Computed values

GGA-PBEsol run on Sn3Ge5 (#156), uniaxially strained by +1.5% along [11-20] finished: cell volume per atom = 27 Å3/atom
SevenNet-l3i5 (machine-learned potential) run on CoNi3Cu8 (#221) finished: cell volume per atom = 14 Å3/atom
HSE06@PBE run on CsYCdSe3 (#63), (010) plane strained biaxially by -1% finished: computed smallest valence-to-conduction band gap at the same k-point = 2.934 eV [measured: CsYCdSe3 (Cmcm): optical gap 2.54 eV (for light along the 11.1 Å axis, at an unstated temperature, by optical absorption, on a single crystal)]
GGA-PBE run on Cd5S3Se2 (R3m) finished: mass per unit volume = 4.907 g/cm³, mean nearest-neighbour (NN) spacing = 2.593 Å, unit-cell edge length a = 4.273 Å, unit-cell parameter c = 52.40 Å, ⟨d⟩ from the Cd site to its 4 NNs = 2.619 Å
GGA-PBEsol run on zinc-blende SiSn finished: GH = 38.29 GPa, Hill Young's modulus EH = 95.11 GPa, ΔE (vs. P3m1 phase) = 0.47 meV atom⁻¹, Voigt-Reuss-Hill Poisson ratio ν_VRH = 0.242, Vickers hardness (empirical model) = 5.782 GPa
GGA-PBE run on TaLuS2 (#187) finished: cell volume per atom = 21 Å3/atom
LAK run on IrCuAl (P3m1), at 9 GPa finished: DOS within ~0.2 eV of EF = 0.403 states/eV per atom, ⟨vF⟩ = 6.178 10⁵ m/s
bond-order (force field) run on CdZnTe2 (R3m), -1.2% biaxial strain in the (0001) plane finished: lowest zone-center optical phonon frequency (negative if imaginary) = 61.66 cm^-1
PET-OMat-S (machine-learned potential) run on B2Te5 (#87) (remark: without LO-TO splitting) finished: top zone-centre optical mode = 624 cm^-1
SevenNet-l3i5 (machine-learned potential) run on TaN (P63/mmc), -1% biaxial strain in the (11-20) plane finished: strain-induced change in total energy = 3.739 meV atom⁻¹, average in-plane normal stress (+ tensile, − compressive) = -5.520 GPa
HSE06@PBE run on NaNbCl6, sheet, +1.5% biaxial strain in its plane finished: ionization energy = 8.7 eV
GGA-PBE run on PZT 50/50 (#38) finished: unit-cell edge length a = 4.026 Å, b lattice parameter = 8.028 Å, unit-cell parameter c = 8.881 Å, mass per unit volume = 7.514 g/cm³, mean nearest-neighbour (NN) spacing = 2.039 Å
r²SCAN run on vanadium(V) oxide (#139), under an applied pressure of 2 GPa finished: unit-cell edge length a = 4.934 Å, unit-cell parameter c = 8.643 Å, mass per unit volume = 2.871 g/cm³, mean nearest-neighbour (NN) spacing = 1.771 Å, ⟨d⟩ from the V site to its 5 NNs = 1.783 Å [measured: V2O5 (rhombic, Pmmn) at ambient pressure: density 3.357 g/cm³ (291 K)]
GGA-PBE run on cubic perovskite lead metastannate (remark: doubtful) finished: hole effective mass mh* harmonically averaged over directions = 1.496 m0
GGA-PBE run on Fe3Co2Ni (#65), (001) plane strained biaxially by +2% finished: DOS within ~0.2 eV of EF = 1.115 states/eV per atom, spin polarisation of the electronic states near the Fermi level = -73.35 %, maximum site-projected spin moment = 2.759 μB, strain-induced change in total energy = 1.518 meV atom⁻¹, average in-plane normal stress (+ tensile, − compressive) = 0.755 GPa
PET-OMat-S (machine-learned potential) run on ZrSiC2 (P3m1), +1.6% biaxial strain in the (0001) plane, other dimensions held finished: strain-induced change in total energy = 7.475 meV atom⁻¹, average in-plane normal stress (+ tensile, − compressive) = 5.349 GPa
rev-vdW-DF2 run on Ge2Ga2Te5 (#160) finished: cell volume per atom = 27 Å3/atom
GGA-PBEsol run on MgZnW2O8 (P2), +0.5% uniaxial strain along [001] finished: computed bandgap = 3.1 eV
GGA-PBEsol run on KNbO3 (P4mm) (remark: doubtful) finished: mean nearest-neighbour (NN) spacing = 2.097 Å, shortest distance between niobium and a neighbouring atom = 1.864 Å
PET-OMAD-S (machine-learned potential) run on CaF2-type cobalt disilicide, under an applied pressure of 1.5 GPa finished: cell volume per atom = 12 Å3/atom [measured: CoSi2 (Fm-3m) at ambient pressure: volume 12.87 Å³/atom (diffraction)]
GGA-PBE run on Ga2Al2N3As (P3m1), +1% uniaxial strain along [11-20] finished: cell volume per atom = 14 Å3/atom
LDA run on spinel zirconium(IV) nitride finished: me* = 0.24 m0
LDA run on 1T-hafnium disulphide finished: cell volume per atom = 21 Å3/atom
GGA-PBEsol run on Hf2N (P42/mnm) finished: lowest zone-center optical phonon frequency (negative if imaginary) = 15.84 cm^-1